compound & lab value & functional & volume per atom [Å3/atom] \\
\hline
rock-salt ScSe & volume = 20.09 Å³/atom (diffraction) & AM05 & 20 \\